DFT results

[HSE06@PBE] chalcopyrite magnesium silicon nitride, (110) face, 6.5 Å thick layer: theoretical band gap Eg = 3.57 eV [experiment: bulk MgSiN2 (wurtzite-type superstructure, orthorhombic, Pna21): band gap = 5.6 eV (powder, X-ray absorption and emission spectroscopy)]
[PBE] La2Cu2Cd (Cmmm), (100) face, 6.5 Å thick layer: electron work function = 3.22 eV
[r2SCAN] Ta3Ge4Si2 (C222), (001) face, 13.3 Å thick layer (remark: doubtful: it includes the strain energy of another functional's geometry): surface energy per unit area = 1.85 J/m2
[PBEsol] YLu2ScO6 (R3): electron effective mass m* = 0.51 mₑ
[PET-OMAD-S (machine-learned potential)] ordered Sn0.5Si0.5O2 (Cmmm), (010) face, 12.9 Å thick layer: surface energy per unit area = 1.24 J/m2
[LDA] body-centered cubic niobium metal, (110) face, 9.4 Å thick layer (remark: doubtful: it includes the strain energy of another functional's geometry): surface energy per unit area = 2.39 J/m2 [experiment: Nb (Im-3m): mean surface energy = 2.1 J/m² (high temperature, near melting point)]
[rigid-ion Morse (force field)] Sr2SnTiO6 (P4/mmm): atomic volume = 12.8 Å3/atom
[PET-OMAD-S (machine-learned potential)] Pt2SSe2Te (P3m1), neutral S on the Se site (site 1 of 2), 24-atom cell, μi = μi(pure element) (remark: doubtful: it includes the strain energy of another functional's geometry): ΔEf = 0.08 eV
[PBEsol] tetradymite Bi2Te2S (remark: doubtful: the gap is so narrow that the bands may be inverted): direction-averaged hole mass mh (harmonic mean) = 0.149 mₑ
[PBE] TiNbSiGe (Cm), (010) face, 5.4 Å thick layer: electron work function = 4.19 eV
[PBE] Ba4TiSn3O12 (Im-3m): G_Hill = 91.86 GPa, E_Hill = 226.2 GPa, maximum zone-centre vibrational frequency of the computational cell = 691.2 cm⁻¹, mixing enthalpy with respect to R3m BaTiO3 and R3m BaSnO3 = 1.662 meV atom⁻¹, VRH Poisson's ratio = 0.232, speed of sound (longitudinal, polycrystalline) = 6.287 km/s
[rVV10] ordered W0.5Mo0.5O3 (Pmn21), two-dimensional structure, 1L nanosheet (remark: doubtful): valence band maximum below the vacuum level = 8.24 eV
[PET-OMat-S (machine-learned potential)] indium (Fm-3m), (001) face, 7.2 Å thick layer: surface energy per unit area = 0.27 J/m2 [experiment: In (I4/mmm): mean surface energy = 0.63 J/m² (generally measured just below the melting point)]
[r2SCAN] fluorite-type cobalt disilicide, (111) face, 15.5 Å thick layer: electron work function = 5.25 eV [experiment: CoSi2 (Fm-3m): work function = 4.4 eV]
[PBE] lutetium mononitride (Fm-3m): bulk modulus B = 180 GPa
[LDA] ordered Zr0.5Ti0.5N (R-3m): average DOS within approximately ±0.2 eV of the Fermi level = 0.397 states/eV per atom, Fermi-surface average of vF = 6.722 10⁵ m/s
[r2SCAN] 2H-zinc(II) sulfide, (10-10) face, 13.1 Å thick layer: valence band maximum below the vacuum level = 6.22 eV [experiment: ZnS (phase not stated): ionisation energy = 7.5 eV]
[PBEsol] BaRh2 (Fd-3m), Sr substituting for Ba, 1 in 8: average DOS within approximately ±0.4 eV of the Fermi level = 1.276 states/eV per atom
[PET-OMat-S (machine-learned potential)] CdSn2Cl6 (P-31m): enthalpy of formation = -1.18 eV per atom
[r2SCAN] CaSc2CO2 (I4/mmm), (100) face, 5.9 Å thick layer: electron work function = 2.60 eV
[PBE] CoIr3 (Imm2): mass density = 19.05 g cm⁻³, mean distance to the closest neighbouring atom = 2.666 Å, cell parameter a = 2.721 Å, length of lattice vector b = 8.662 Å, c = 4.702 Å, average distance d_avg from Co to the 12 nearest atoms = 2.695 Å
[LDA] Ta2Nb2BC (P-3m1), (10-10) surface, 10.8 Å film: electron work function = 3.68 eV
[GFN1-xTB (tight binding)] GeSi6C (Pm), Ge-site Sb, 1 of 4 replaced: average DOS within approximately ±0.4 eV of the Fermi level = 0.160 states/eV per atom
[PBEsol] Nb2CN (Imm2), neutral N-on-C antisite, 32-atom cell, from the pure elements: ΔEf = -2.33 eV